a Pourbaix diagram (r2SCAN, with tabulated energies of ions and oxides) predicts that Ba1 O6 Si2 Sr1 (space group P2<sub>1</sub>, monoclinic) (pH: 7) has a driving force to decompose in water at pH 7 and 1.23 V of 0.20 eV per atom, a share of its atoms other than O and H that dissolve or leave as gas at pH 7 and 1.23 V of 100 % and a volume of the solids with oxygen that it turns into at pH 7 and 1.23 V, over its own of 0.0. a Pourbaix diagram gives WSe2 (space group P-62c) (pH: 7) a driving force to decompose in water at pH 7 and 1.23 V of 4.28 eV per atom, a share of its atoms other than O and H that dissolve or leave as gas at pH 7 and 1.23 V of 100 % and a volume of the solids with oxygen that it turns into at pH 7 and 1.23 V, over its own of 0.0. a Pourbaix diagram (r2SCAN, with tabulated energies of ions and oxides) predicts that double perovskite Ca<sub>2</sub>MgTeO<sub>6</sub> (pH: 7) has a driving force to decompose in water at pH 7 and 1.23 V of 0.11 eV per atom, a share of its atoms other than O and H that dissolve or leave as gas at pH 7 and 1.23 V of 100 % and a volume of the solids with oxygen that it turns into at pH 7 and 1.23 V, over its own of 0.0. a Pourbaix diagram (r2SCAN+rVV10, with tabulated energies of ions and oxides) predicts that LiCuO2 (space group C2/m) (pH: 7) has a driving force to decompose in water at pH 7 and 1.23 V of 0.21 eV per atom, a share of its atoms other than O and H that dissolve or leave as gas at pH 7 and 1.23 V of 50 % and a volume of the solids with oxygen that it turns into at pH 7 and 1.23 V, over its own of 0.6.